Calculated properties

According to SCAN, PdNi (#99) has a magnetic moment of 0.56 μB/atom.
At the rVV10 level, alpha-BeCl2 (Ibam) (-2% biaxial strain in the (100) plane) (remark: without LO-TO splitting) shows a highest phonon wavenumber at q = 0 (without LO–TO splitting) of 679 cm-1.
At the WC level, sulvanite VCu3S4 shows a CBM effective mass of 1.65 m0.
According to PET-OMat-S (machine-learned potential), ordered Si0.1Ge0.9 (#44) (remark: without LO-TO splitting) has a highest phonon wavenumber at q = 0 (without LO–TO splitting) of 371 cm-1.
According to PET-OMat-S (machine-learned potential), ordered Sn0.625Ge0.125Si0.25 (#8) has a mean atomic volume of 30.6 A^3/atom.
At the r2SCAN+D3(BJ) level, ordered GaTe0.25Se0.75 (#10) ((001)-plane biaxial strain: +1.5%) shows a lattice parameter a of 6.723 angstrom, a b-axis lattice constant of 3.902 angstrom, a length of lattice vector c of 16.23 angstrom, a mass density of 5.020 g/cm^3, an average nearest-neighbor distance of 2.475 angstrom and a minimum first-shell distance around Te of 2.631 angstrom.
According to revPBE, Al3PAs2 (Imm2) (+1% uniaxial strain along [100]) has a strain energy of 0.752 meV atom⁻¹ and a uniaxial stress σ (positive in tension) of 1.074 GPa.
At the GGA-PBEsol level, 9R Li (R-3m) (-1% uniaxial strain along [0001]) shows a calculated band-gap energy of 0.00 eV. Experiment gives unstrained Li (R-3m) a band gap of 0 eV (a metal, no gap).